Calculated properties

compound & symmetry & case & method & remark & result & experiment \\
\hline
Pt7NiGeSi7 & Pm & - & DFT-PBE & - & formation energy from the elements -0.62 eV per atom & - \\
AlY$_3$O$_6$ & R3 & - & DFT-r2SCAN & - & B$_0$ 155 GPa & - \\
stishovite (SiO2) & P42/mnm & - & DFT (LDA) & - & volume 7.7 Å^3/atom & volume 7.77 Å³/atom (diffraction) \\
AsSbSTe$_2$ & - & nanosheet & DFT-PBEsol & doubtful & electron affinity χ 3.93 eV & - \\